Simulation summary

With r²SCAN+rVV10, we obtain for orthorhombic Cl$_{2}$IV in No. 63 a total magnetic moment per atom of 0.50 Bohr magnetons per atom.
With GGA-PBEsol, we obtain for O substituting for N in Ca3WN3 in P63/m (1 in 12) an energy of substitution of -2.21 eV.
With HISS+SOC, we obtain for a (10-10)-oriented film of NiRu$_{2}$Sc$_{3}$Sn$_{3}$ (about 13 Å thick (on the ordered crystal's own axes), with Lu for the outermost Sc) a work function Φ of 3.78 eV.
Calculations on rhombohedral BaGePd$_{2}$ in No. 166 with PET-OMAD-S (machine-learned potential) (remark: without LO-TO splitting) yield an ω$_{max}$(Γ) of 199 1/cm.
Calculations on trigonal GaHg$_{3}$I$_{3}$In$_{2}$Te$_{3}$ in No. 157 with HSE06+D3(BJ) yield a bulk modulus B$_{0}$ of 25 GPa.
With r²SCAN, we obtain for a neutral Va$_\text{Ba}$ center (12-fold site) in tetragonal Ba$_{4}$Nb$_{3}$O$_{10}$ in No. 139 (34-atom cell) a N(E) within ~0.4 eV of E$_{F}$ of 0.222 states/eV per atom.
With HSEsol, we obtain for rhombohedral Cr$_{9}$MoW$_{3}$ in No. 160 a calculated E$_{g}$ of 0.00 eV.
Calculations on a neutral U vacancy in USbTe in P4/nmm (24-atom cell, from the pure elements) with GGA-PBEsol yield an E$_{form}$ of 1.06 eV.
With GGA-PBEsol, we obtain for Br substituting for Cl in Na3InCl6 in R-3 (1 in 18) a calculated widest gap in the density of states around E$_{F}$ of 3.345 eV and a calculated ε(lowest unoccupied) − ε(highest occupied) of 3.345 eV.
Calculations on the (111) face of cubic H$_{2}$Ta in No. 225 (15.6 Å film) with DFT-LDA yield a N(E) within ~0.2 eV of E$_{F}$ of 0.356 states/eV per atom.
With vdW-DF-cx, we obtain for an As$_\text{Sn}$ center (9-fold site) in monoclinic Ca$_{2}$NiSn$_{2}$ in No. 12 (1 in 12) a N(E) within ~0.4 eV of E$_{F}$ of 0.513 states/eV per atom.
With vdW-DF-cx, we obtain for W substituting for Sb in Ca2BiSbO6 in R-3 (1 in 4) (remark: doubtful: it includes the strain energy of another functional's geometry) an energy of substitution of -2.78 eV.
With GGA-PBEsol, we obtain for a Mg$_\text{Al}$ center in orthorhombic AlInN$_{4}$Sc$_{2}$ in No. 65 (1 in 6) an energy of substitution of 1.36 eV.
Calculations on the (11-20) face of rhombohedral C$_{4}$Ta$_{2}$WZr in No. 160 (7.9 Å film) with MACE-MPA-0 (machine-learned potential) yield a surface energy per unit area of 2.58 J/m2.
With HSE, we obtain for a Cd$_\text{In}$ center (site 2 of 4) in triclinic AsIn$_{2}$Sb in No. 1 (1 in 16) a calculated ε(lowest unoccupied) − ε(highest occupied) of 0.000 eV.
With GGA-PBEsol, we obtain for a neutral Al$_\text{Cr}$ center in cubic Al$_{7}$Cr in No. 225 (32-atom cell) a N(E) within ~0.4 eV of E$_{F}$ of 0.480 states/eV per atom, a degree of spin polarisation around E$_{F}$ of -3.83 %, a net spin magnetisation per cell of 8.747 μB and a largest local magnetic moment (spin contribution) of 2.639 μB.
With HSE, we obtain for CdIn4As4Se in R3m an a-axis lattice constant of 4.321 angstrom, a cell length c of 53.09 angstrom, a crystallographic density D$_{x}$ of 5.514 g/cc, a mean nearest-neighbour distance of 2.631 angstrom and a closest atom–atom distance of 2.608 angstrom.
Calculations on orthorhombic Al$_{2}$MnRe$_{3}$ in No. 38 with r²SCAN yield a ΔH$_{f}$ of -0.20 eV per atom.
With r²SCAN, we obtain for a neutral Va$_\text{Al}$ center in a sheet of AlClO (24-atom cell, from the pure elements) an E$_{form}$ of 11.15 eV.
Calculations on the (001) surface of Ca2MgO3 in Immm (14.6 Å film) with r²SCAN yield a calculated smallest direct gap of 2.480 eV.
As measured, Bi2OS2 (tetragonal layered, CeOBiS2 type, P4/nmm) has a band gap of 0.99 eV (powder, diffuse reflectance). With DD-RSH-CAM, we obtain for orthorhombic Bi$_{2}$OS$_{2}$ in No. 36 a calculated widest gap in the density of states around E$_{F}$ of 2.029 eV and a calculated ε(lowest unoccupied) − ε(highest occupied) of 2.029 eV.
Calculations on a Fe$_\text{Mn}$ center in tetragonal LaMnNSi in No. 129 (1 in 8) with r²SCAN yield an a-axis lattice constant of 3.829 angstrom, a cell length c of 8.661 angstrom, an average distance from the dopant site to its 4 nearest neighbors of 2.364 angstrom and a ΔV$_{atom}$/V$_{atom}$ of -0.400 %.
With GGA-PBEsol, we obtain for a neutral Ru$_\text{La}$ center in rhombohedral La$_{2}$NiRu$_{3}$ in No. 166 (24-atom cell) a N(E) within ~0.4 eV of E$_{F}$ of 1.123 states/eV per atom.
Calculations on monoclinic Li$_{2}$Na$_{2}$NpO$_{5}$ in No. 8 with HLE17 yield a total magnetic moment per atom of 0.10 Bohr magnetons per atom.